Computed values

Formula  Symmetry  Case  Method  Remark  Result  observed
NiPtCd2Al8  P2/m  -  WC  -  average volume per atom 18 Å³ per atom  -
GaAl₂P₂As(010) surface  No. 44  5.9 Å slab  DFT-PBEsol  -  ionization potential 5.4 eV  -
wurtzite InSb(112̄0) surface  -  11.7 Å slab  r²SCAN+rVV10  -  ionization potential 4.9 eV  InSb (F-43m): ionisation energy 4.77 eV
ZrNb₃(010) surface  No. 65  9.6 Å slab  RPBE  -  workfunction 3.7 eV  -
Pd3P2S8  P-3m1  sheet, 3 layers  DFT (r2SCAN)  -  CBM effective mass 1.91 mₑ  -
GaAs  -  (101̄0)-oriented film, roughly 10 Å in thickness, outermost As sites occupied by P  HSE06@PBE  -  ionization potential 5.6 eV  -
HfSSe  No. 156  Se_S⁰, +1.5% biaxial strain in the (0001) plane, 27-atom supercell  PBE+D3(BJ)  -  mean outward relaxation of the nearest neighbours around the defect 0.026 Å; largest displacement of a host atom 0.026 Å  -
Cr  Im-3m  (110) surface, 6.0 Å film  optB88-vdW  doubtful  computed electronic band gap 0.0 eV  bulk Cr (bcc, Im-3m): band gap 0 eV (a metal, no gap)
LuYIr6B4  P6/mmm  -  SCAN  doubtful: it includes the strain energy of another functional's geometry  E_f -0.8 eV per atom  -
MgZn4S5  Imm2  (100) surface, 7.6 Å film  DFT-PBEsol  -  ionization potential 6.1 eV  -
SiV₂MoO₁₀  No. 81  two-dimensional crystal, thickness 1 layer  vdW-DF-C09  -  ionization potential 8.4 eV  -
chalcopyrite CdSiAs₂  -  In_Cd, 1-in-8 replacement  DFT (r2SCAN)  -  substitution energy E_sub 0.8 eV  -
Nb₆PbSi  No. 200  -  DFT (r2SCAN)  -  incompressibility 176 GPa  -
BaSnO₂(010) surface  No. 14  5.5 Å slab  DFT-PBEsol  -  electron affinity (EA) 1.0 eV  -
Ba₅Ta₂Nb₂O₁₅  No. 164  -  SevenNet-l3i5+D3(BJ) (machine-learned potential)  -  incompressibility 118 GPa  -
La₂Pd₄CdPb(101̄0) surface  No. 164  4.0 Å slab  revPBE  -  near-Fermi-level density of states (DOS, window half-width ≈ 0.2 eV) 0.711 states/eV per atom  -
ordered Mg₀.₅Cd₀.₅S(112̄0) surface  No. 156  8.2 Å slab  hybrid DFT (HSE06)  -  computed direct band gap 3.502 eV  -
Ta₂CN  No. 44  -  PET-MAD-S 1.6 (machine-learned potential)  -  average volume per atom 11 Å³ per atom  -
Al₂NP(112̄0) surface  No. 156  5.2 Å slab  DFT (LDA)  -  ionization potential 5.5 eV  -
CaIn₂Si₂  No. 99  La_Ca, 16.7% La doping  optB88-vdW  -  near-Fermi-level density of states (DOS, window half-width ≈ 0.4 eV) 0.237 states/eV per atom  -
PbCdBr₄  No. 10  two-dimensional crystal, thickness of 2 layers  HSE06@PBE  -  computed direct band gap 4.040 eV  -
ordered Hf₀.₇₅Zr₀.₂₅O₂  No. 25  -  AM05  -  computed maximum bandgap in the neighbourhood of the Fermi energy 4.330 eV; computed HOMO-LUMO gap 4.330 eV  -
ZrO2  Pca21  -  DFT-PBEsol  -  cell length a 5.246 Å; b lattice parameter 5.039 Å; lattice constant c 5.059 Å; density 6.120 g/cm^3; average nearest-neighbor distance 2.060 Å; minimum nearest-neighbour distance 2.029 Å  a = 5.26, b = 5.068, c = 5.077 Å (diffraction, on the paper's own axes); ZrO2 (phase not stated): density 6.1 g/cm³ (ceramic, hot isostatically pressed)
MnZnSe₂(112̄0) surface  No. 156  6.1 Å slab  DFT-PBEsol  -  electron affinity (EA) 4.6 eV  -